Computed values

HSEsol run on P-phase NaNbO3 (Pbcm) finished: computed E_g (direct) = 3.81 eV; vs experiment: smallest direct gap = 4.45 eV (295 K, spectroscopic ellipsometry)
r²SCANh run on phenacite (Be2SiO4) finished: computed E_g (direct) = 7.73 eV; vs experiment: band gap = 8.5 eV (single crystal, 300 K, estimate from VUV reflection and luminescence excitation spectra)
r²SCAN0 run on uvarovite (Ca3Cr2Si3O12) finished: computed E_g (direct) = 7.00 eV
G0W0@r²SCAN run on Bi2 O6 Sr1 (No. 162), based on the r2SCAN crystal structure finished: computed E_g (direct) = 3.35 eV
BLYP run on O6 Rb1 Sc1 Se2 (No. 186) finished: computed E_g (direct) = 4.03 eV; vs experiment: optical gap = 4.9 eV (298 K, UV-vis diffuse reflectance)
HSE06 with spin-orbit coupling run on Ag7 P3 Pb1 S12 (No. 14), based on the r2SCAN crystal structure finished: computed E_g (direct) = 2.36 eV
G0W0@r²SCAN run on Na2 O12 Se4 Zn3 (No. 15), based on the r2SCAN crystal structure finished: computed E_g (direct) = 6.40 eV
r²SCAN0 run on diamond-cubic Ge (No. 227), based on the r2SCAN crystal structure finished: computed E_g (direct) = 1.50 eV
PBE+D3 run on In2 Li2 S6 Si1 (No. 9) finished: computed E_g (direct) = 2.11 eV; vs experiment: optical gap = 3.61 eV (at an unstated temperature)
G0W0@r²SCAN run on H3 Na1 O6 Se2 (No. 14), based on the r2SCAN crystal structure finished: computed E_g (direct) = 7.49 eV; vs experiment: optical gap = 4.95 eV (α, single crystal, 293 K, optical absorption edge)
CAM-B3LYP run on Ag1 Cs2 S4 V1 (No. 70), cell and ions relaxed in r2SCAN+rVV10 finished: computed E_g (direct) = 5.43 eV
optB88-vdW run on Cl1 In1 S4 Sb2 (No. 12) finished: computed E_g (direct) = 1.56 eV; vs experiment: band gap = 1.8 eV (UV-vis diffuse reflectance)
HSE06+D3 run on Fe1 Mo2 O8 Rb1 (No. 164) (remark: D3 may have made this false) finished: computed E_g (direct) = 3.96 eV
LAK run on F4 O1 W1 (No. 2) finished: computed E_g (direct) = 4.97 eV
revPBE+D3 run on hexagonal perovskite Ba5Ta4O15 finished: computed E_g (direct) = 3.20 eV
an optimally tuned hybrid with spin-orbit coupling run on tetragonal PbTiO3, based on the r2SCAN crystal structure finished: computed E_g (direct) = 3.90 eV
r2SCAN meta-GGA run on Pb2O3 (P21/c) finished: computed E_g (direct) = 1.53 eV
PBE0 run on claudetite (As2O3) (P21/c), on the r2SCAN+rVV10 structure finished: computed E_g (direct) = 5.96 eV; vs experiment: band gap = 4.0 eV (monoclinic)
B3LYP run on B6 Ba1 (No. 221) finished: computed E_g (direct) = 1.03 eV
HSE06 hybrid DFT run on Mo3 O8 Zn2 (No. 186), DFT+U geometry obtained with the r2SCAN functional finished: computed E_g (direct) = 2.92 eV; vs experiment: smallest direct gap = 1.9 eV (single crystal, photoelectrochemical photocurrent spectrum)
G0W0@PBE run on Ba5 In4 S7 Te4 (No. 44), cell and ions relaxed in r2SCAN+rVV10 finished: computed E_g (direct) = 2.24 eV; vs experiment: band gap = 2.13 eV (optical absorption edge)
G0W0@HSE06 run on zincblende MgS, based on the r2SCAN crystal structure finished: computed E_g (direct) = 5.71 eV
r²SCAN0 run on chalcopyrite MgSiP2, based on the r2SCAN crystal structure finished: computed E_g (direct) = 2.82 eV; vs experiment: band gap = 2.03 eV (chalcopyrite, 298 K, pseudodirect, E perpendicular to c, photoconductivity)
LC-ωPBE run on Ba2 O8 V2 Zn1 (No. 14), based on the r2SCAN crystal structure finished: computed E_g (direct) = 10.74 eV
an optimally tuned hybrid with spin-orbit coupling run on Ag2 Rb1 S4 Sb1 (No. 154), cell and ions relaxed in r2SCAN+rVV10 finished: computed E_g (direct) = 2.32 eV
HSE06 hybrid DFT run on Nb2 Ni1 O6 (No. 60) finished: computed E_g (direct) = 4.56 eV; vs experiment: band gap = 2.2 eV (columbite-type orthorhombic)
G0W0@r²SCAN run on KSb (P21/c), on the r2SCAN+rVV10 structure finished: computed E_g (direct) = 1.58 eV; vs experiment: band gap = 0.9 eV
MS2 run on Cu1 Rb1 S3 Zr1 (No. 63) finished: computed E_g (direct) = 0.77 eV; vs experiment: band gap = 1.44 eV (diffuse reflectance)
HSE06, corrected for spin-orbit coupling run on orthorhombic BaI2 (Pnma) finished: computed E_g (direct) = 4.07 eV
r²SCANh run on Fe1 Ge1 H6 O6 (No. 1) finished: computed E_g (direct) = 2.76 eV
LC-ωPBE run on Mg2 Si1 (No. 225), based on the r2SCAN crystal structure finished: computed E_g (direct) = 6.79 eV; vs experiment: smallest direct gap = 2.17 eV (roughly, at 77 K, by reflectivity)
MS2 run on In4Te3 (Pnnm) finished: computed E_g (direct) = 0.14 eV; vs experiment: band gap = 0.48 eV